Within PBEsol, at 300 K with vibrations, Tl2Ba2O3 [I213] is found to have a PBEsol volume at 300 K including vibrational effects of 20.76 Å³/atom.

Within PBEsol, at 300 K with vibrations, Nb3Ga2 [P4/mbm] is found to have a PBEsol volume at 300 K including vibrational effects of 16.52 Å³/atom. As measured, Nb3Ga2 (P4/mbm) has a volume of 16.77 Å³/atom (diffraction).

Within PBEsol, at 300 K with vibrations, GaNScZr [P63mc] is found to have a PBEsol volume at 300 K including vibrational effects of 15.74 Å³/atom.

Within PBEsol, at 300 K with vibrations, orthorhombic nickel germanide [Pnma] is found to have a PBEsol volume at 300 K including vibrational effects of 13.26 Å³/atom. Measurements on it find a volume of 13.40 Å³/atom (diffraction).

HgLi4P2 [R3m] was studied in PBEsol, at 300 K with vibrations, where its PBEsol volume at 300 K including vibrational effects equals 15.67 Å³/atom.

CuLaMg4 [P-62m] was studied in PBEsol, at 300 K with vibrations, where its PBEsol volume at 300 K including vibrational effects equals 23.06 Å³/atom.